Computed values

Compound, Space group, System, experiment, Theory, Remark, Largest local spin magnetic moment μ_spin [μB]
H2NiO2, P3m1, -, "H2NiO2 (beta, brucite type, P-3m1): ordered moment 2 μB (powder, for Ni, neutron diffraction)", DFT (LDA), not the ground state, 1.532
Ba5Ti4CrO15, Cmmm, -, -, DFT (r2SCAN), -, 2.270
NaCl-type GdAs, -, -, -, hybrid DFT (HSE06), -, 6.886
CsRb2Fe3F9, P6_3/mmc, -, -, PBE+U, -, 3.770
antifluorite K2ReBr6, Fm-3m, -, -, TASK, not the ground state, 2.542
Li2ZnV3O8, P31c, -, -, DFT (r2SCAN), -, 1.010
Ca4Mn5Ge6, Cmc2_1, -, -, DFT (PBE), -, 3.530
VSe2, -, "sheet, on the lattice of NbSe2", -, DFT (r2SCAN), -, 1.330
layered Li2MnO3, C2/m, -, "ordered moment 2.296 μB (single crystal, for Mn, 10 K, single-crystal neutron diffraction)", LAK, not the ground state, 2.880
RbCsCuBr4, I-4m2, -, -, DFT (PBEsol), -, 0.411
VHf2TaO8, Cmm2, -, -, hybrid DFT (HSE06), -, 1.844
LiVBr4, I4_1md, -, -, DFT (r2SCAN), -, 1.925
monoclinic KCrF3, -, -, "ordered moment 3.34 μB (for Cr, at 10 K, by neutron diffraction, on a polycrystal)", DFT (PBE), -, 3.693
Rb4Ni3ZnF12, Im-3m, -, -, DFT (r2SCAN), -, 1.760
LiTiV2O6, Cm, biaxially strained by -0.8% in the (100) plane, -, PBE+U, -, 1.497
MnO2, P4_2nm, -, "MnO2 (rutile, P42/mnm): ordered moment 2.34 μB (for Mn, neutron scattering)", hybrid DFT (HSE06), -, 2.904